Calculated properties

BiNb6Sb (Pm-3) by SCAN => theoretical band gap 0.00 eV
AlCs2H6Na (Fm-3m) by HSE06 => theoretical band gap 3.16 eV
AsGa4P3 (R3m) by PBEsol => theoretical band gap 1.22 eV; vs experiment: GaP0.75As0.25 (alloy, F-43m): band gap 2.12 eV (300 K, indirect, single-crystal epitaxial film, optical measurement)
CN4Rb4Si (C2/m), on the lattice of K4SiCN4 by LDA => theoretical band gap 1.40 eV
seifertite (SiO2) (Pbcn) by HSE06 => theoretical band gap 7.86 eV; vs experiment: SiO2 (phase not stated): band gap 9.0 eV (indirect)
AsCu2PSr2 (P-6m2) by HSE06 (remark: doubtful) => theoretical band gap 0.60 eV
MoPd4 (R-3m), +1.5% biaxial strain in the (0001) plane by TM => theoretical band gap 0.00 eV
AgPd2Pt2Sr (Imm2) by HISS => theoretical band gap 0.00 eV
Mg3Cu4Al (P4/mmm) by BLYP => theoretical band gap 0.00 eV
Ti2CuB2 (Cmmm) by r2SCAN+SOC => theoretical band gap 0.00 eV
Cd2HgTe3 (Pmn21), on the lattice of PbCd2Te3 by HSE06 => theoretical band gap 1.51 eV
F3Sb (Ama2) by GW (G₀W₀@PBEsol) => theoretical band gap 6.84 eV; vs experiment: optical gap 4.3 eV (UV-vis-NIR absorption edge)
CsI4KPd (Pmmm) by HISS => theoretical band gap 2.29 eV
Ga2In2P3Sb (Cmm2) by r²SCAN => theoretical band gap 0.36 eV
S2SeTeTi2 (P3m1), on the lattice of Zr2S2SeTe by r2SCAN+rVV10 => theoretical band gap 0.00 eV
AsGa2In3P4 (Imm2) by PBEsol => theoretical band gap 0.58 eV